Within PBEsol+U, Ni substituting for Li in Li2CuO2 [C2/m] (1 in 12) (remark: doubtful: the moment doesn't fit the electron count, so bands are partly filled on this k-mesh) is found to have a total magnetization of the cell of 5.789 μB and a largest on-site spin moment of 1.549 μB.

Mg4Ag4Bi3Sb [I4mm] was studied in HSE06, where its density of states N(E) averaged over approximately EF ± 0.4 eV equals 0.152 states/eV per atom.

Within r²SCAN, the (100) surface of NiCu3 [I4/mmm] (8.9 Å film) is found to have a mean nearest-neighbor separation of 2.462 Å, a vertical distance between the film's topmost and bottommost nuclei of 7.104 Å and a closest atom–atom distance of 2.434 Å.

A neutral missing Al atom (V_Al) (5-fold site) in Al2 O3 [P63/mmc, hexagonal] (Al-rich environment, 40 atoms per supercell) was studied in PBEsol, where its formation energy equals 11.85 eV.

A neutral missing Se atom (V_Se) (site 3 of 4) in Cr1 Se4 Te2 W2 [P3m1, trigonal] (pure-element reservoirs, 36-atom supercell) was studied in mBEEF (remark: doubtful: it includes the strain energy of another functional's geometry), where its formation energy equals 2.30 eV.

Within BEEF-vdW, the Co1 Fe1 Ga1(100) surface [I4mm, tetragonal] (5.7 Å thick film) (remark: doubtful) is found to have a spin polarisation of the electronic states near the Fermi level of -47.28 %.

Within PBEsol, Mg1 Tb1 [Pm-3m, cubic] is found to have a cell length a of 3.764 Å. Measurements on Mg1 Tb1 (Pm-3m) find a = 3.781 Å (experiment quoted from Pearson's Handbook).

Within HSE12s, a P dopant on a N site (P_N) (site 1 of 2) in Hf3 N6 Nb1 Sc2 [C2/m, monoclinic] (on 1 of 18 sublattice sites) is found to have a density of states N(E) averaged over approximately EF ± 0.4 eV of 0.222 states/eV per atom.

A Ga dopant on an In site (Ga_In) (11-fold site) in In3 Pd2 [P-3m1, trigonal] (on 1 of 27 sublattice sites) was studied in r²SCAN, where its density of states N(E) averaged over approximately EF ± 0.4 eV equals 0.256 states/eV per atom.

A neutral C-on-N antisite (site 2 of 2) in Zr8Ge2C3N3 [P-3m1] (48-atom cell) was studied in HSE06, where its density of states N(E) averaged over approximately EF ± 0.4 eV equals 0.241 states/eV per atom.

Within HSE06, the (001) face of avogadrite (KBF4) [Pnma, orthorhombic] (10.5 Å thick film) is found to have a surface energy per unit area of 0.13 J/m².

the rock-salt ZnO(110) surface (7.6 Å thick film) was studied in PBEsol, where its surface energy per unit area equals 1.65 J/m².

Within PET-OMat-S (machine-learned potential), Ga2BP3 [Cm] is found to have an E_form of -0.25 eV per atom.

A N dopant on an O site (N_O) (site 5 of 5) in Mg1 O5 Ti1 Zr1 [Cmc21, orthorhombic] (N doping level: 10%) was studied in LDA+U, where its total magnetization of the cell equals 1 μB and its largest on-site spin moment equals 0.522 μB.

A Cd dopant on a Sn site (Cd_Sn) in Ag1 Cu4 Sn1 [F-43m, cubic] (on 1 of 4 sublattice sites) was studied in SOGGA, where its energy of substitution equals 0.47 eV.

Within r²SCAN, Co1 Pd3 [P63/mmc, hexagonal] is found to have a density of states N(E) averaged over approximately EF ± 0.4 eV of 1.060 states/eV per atom, a spin polarisation of the electronic states near the Fermi level of -61.41 %, a largest on-site spin moment of 2.300 μB and a ΔH_mix from the P63/mmc end members Co and Pd of -12.86 meV/atom. Measurements on Co1 Pd3 (phase not stated) find an ordered moment of 1.92 μB (for Co, neutron diffraction).